Calculated properties

Ag2CdPbTe4 [I-42m] was studied in r2SCAN meta-GGA, where its calculated energy gap equals 0.00 eV.

Within AM05, SrHfNbVO8 [Cm] (remark: doubtful: it includes the strain energy of another functional's geometry) is found to have a heat of formation of -2.86 eV per atom.

SrCa2Au3 [P4/mmm] was studied in MS-B86bl, where its heat of formation equals -0.71 eV per atom.

In experiments on LuVO4 (I41/amd), the volume is 12.80 Å³/atom (298 K, diffraction). scheelite-type LuVO4 [I41/a] was studied in GGA-PBEsol, where its volume per atom equals 11.2 Å³ per atom.

Within r2SCAN meta-GGA, CoNi2Pd [R-3m] is found to have a volume per atom of 11.9 Å³ per atom.

Within PET-OMAD-S (machine-learned potential), PbCd4Se5 [I-4] is found to have a volume per atom of 30.0 Å³ per atom.

MgHg6Te7 [R3m] was studied in GGA-PBEsol, where its lowest ω_opt(Γ) (< 0 if imaginary) equals 12.85 cm-1.

Within GGA-PBEsol, Nb4PdAg [Cmmm] is found to have a B_0 of 185 GPa.

Ga2AlP2As [Cm] (+1.6% uniaxial strain along [100]) was studied in r2SCAN meta-GGA, where its volume per atom equals 21.3 Å³ per atom.

LaTaO4 [C2/c] was studied in HSE06 hybrid DFT, where its avg. distance from La to its 8 NNs equals 2.508 Å.

Mg2ZrPt4Ge [P4/mmm] was studied in GGA-PBEsol, where its heat of formation equals -0.73 eV per atom.

In experiments on unstrained Fe2NiGa (inverse Heusler, Hg2CuTi type, F-43m), the saturation moment per atom is 1.222 μB (SQUID magnetometry). Fe2NiGa [F-43m] (on the lattice of Fe2NiSi) was studied in GGA-PBEsol, where its total magnetic moment per atom equals 1.17 μB/atom.

YIrAl4Si2 [P4/mmm] was studied in r2SCAN meta-GGA, where its volume per atom equals 17.7 Å³ per atom.

Be3Hg5S6Se2 [P3m1] was studied in HSE06 hybrid DFT, where its volume per atom equals 22.1 Å³ per atom.

Ge3SeTe2 [P3m1] (+2.4% biaxial strain in the (0001) plane) was studied in HSE06 hybrid DFT, where its lowest ω_opt(Γ) (< 0 if imaginary) equals 50.30 cm-1.

Within GGA-PBEsol, CuAl7 [P-1] (on the lattice of AgAl7) is found to have an electron-phonon coupling constant λ of 0.596 and a 300 K electron mean free path of 9.919 nm.

Within r2SCAN meta-GGA, Zn2SnGeP4 [I-4] is found to have a volume per atom of 21.2 Å³ per atom.

PtTe [R-3m] (+2.4% uniaxial strain along [1-100], other dimensions held) was studied in rev-vdW-DF2, where its lowest ω_opt(Γ) (< 0 if imaginary) equals 82.80 cm-1.

Sn3N4 [Pnma] was studied in r2SCAN meta-GGA, where its heat of formation equals 0.26 eV per atom.

Within HSE06 hybrid DFT, Ta3N5 (tritantalum pentanitride) [Cmcm] (+1.5% biaxial strain in the (010) plane) is found to have a calculated minimum direct energy gap of 2.401 eV.

Within HSE06 hybrid DFT, FeSi2 [Fm-3m] (+3.6% biaxial strain in the (001) plane) is found to have a D(E) averaged from about 0.2 eV below to about 0.2 eV above E_F of 0.602 states/eV per atom, a mean Fermi velocity ⟨v_F⟩ of 5.737 10⁵ m/s, an elastic strain energy of 16.18 meV atom⁻¹ and a mean in-plane normal stress in the tension-positive convention of 6.568 GPa.

Rb2TeO3 (rubidium tellurite) [P321] (on the lattice of Cs2TeO3) was studied in r2SCAN+D3(BJ), where its lowest ω_opt(Γ) (< 0 if imaginary) equals 35.99 cm-1, its ⟨ε_∞⟩ equals 2.510, its polarization-averaged long-wavelength refractive index equals 1.585 and its optical anisotropy Δn (n_e − n_o) equals -0.036.

Li2BaSbP [I4mm] was studied in MS-PBEl, where its volume per atom equals 23.8 Å³ per atom.

MgGa2GeN4 [I-42m] was studied in GGA-PBEsol, where its B_0 equals 174 GPa.